Calculated properties

BCuTi (P-3m1) by mBEEF -> cell volume per atom 11.4 Å³/atom
Fe4Si3Ti (P4/mmm) by HISS -> elastic tensor component C33 601.8 GPa, elastic tensor component C44 187.4 GPa, ν_VRH 0.223, longitudinal acoustic velocity (polycrystalline average) 8.947 km s⁻¹, shear sound speed (polycrystalline) 5.345 km s⁻¹, Debye characteristic temperature from elastic data 808.7 K
AgTiZn2 (Fm-3m) by LDA -> DOS near EF (about ±0.2 eV) 0.593 states/eV per atom, average vF 3.458 10⁵ m/s
zinc blende Si0.5Ge0.5 by PBEsol (remark: without LO-TO splitting) -> highest-frequency Γ mode without LO–TO splitting 406 1/cm; vs measured: Si0.5Ge0.5 (diamond-type random alloy, Fd-3m): highest zone-centre phonon = 490 cm⁻¹ (film, 300 K, Raman scattering)